{"compound": "InGa4As5", "space_group": "R3m", "system": "(11-20) surface, 4.1 Å film", "method": "r²SCAN", "electron affinity (EA) [eV]": 3.6}
{"compound": "AgMg", "space_group": "Pm-3m", "method": "EAM (force field)", "cell volume per atom [Å3/atom]": 20, "measured": "volume = 18.16 Å³/atom (diffraction)"}
{"compound": "ordered Sc₀.₅In₀.₅N", "space_group": "Pmmn", "method": "PBEsol", "theoretical largest spacing between adjacent energy levels near the Fermi level [eV]": 1.744, "theoretical E_LUMO − E_HOMO [eV]": 1.744}
{"compound": "BiSSe₂Y", "space_group": "R3m", "system": "2D sheet, 3 layers", "method": "PBE+D3(BJ)", "average nearest-neighbour interatomic distance [angstrom]": 2.784, "thickness between the outermost atoms [angstrom]": 25.43, "average spacing between adjacent layers [angstrom]": 9.418}
{"compound": "RuNiGe4", "space_group": "R-3m", "system": "(11-20) surface, 4.1 Å film", "method": "PBE", "theoretical bandgap energy [eV]": 0.0}
{"compound": "vanadium(III) oxychloride (VOCl)", "space_group": "Pmmn", "system": "2D sheet, 1 layer", "method": "r²SCAN+D3(BJ)", "cleavage energy E_cl [J m⁻²]": 0.3}
{"compound": "PdPb2", "space_group": "I4/mcm", "system": "(101) surface, 4.5 Å film", "method": "PET-MAD-S 1.6 (machine-learned potential)", "surface energy γ [J m⁻²]": 0.6}
{"compound": "Al₂Ga₃InSb₆", "space_group": "P31m", "method": "PET-OMAD-S (machine-learned potential)", "VRH shear modulus G [GPa]": 24.70, "Young's modulus (Voigt–Reuss–Hill average) [GPa]": 63.35, "highest phonon frequency at q = 0 for the cell used in the calculation [cm⁻¹]": 310.0, "ΔH_mix relative to InGaSb₂ (P3m1) and AlGaSb₂ (P3m1) [meV/atom]": -2.367, "Poisson's ratio (Hill)": 0.283, "Vickers hardness predicted by an empirical model [GPa]": 3.729}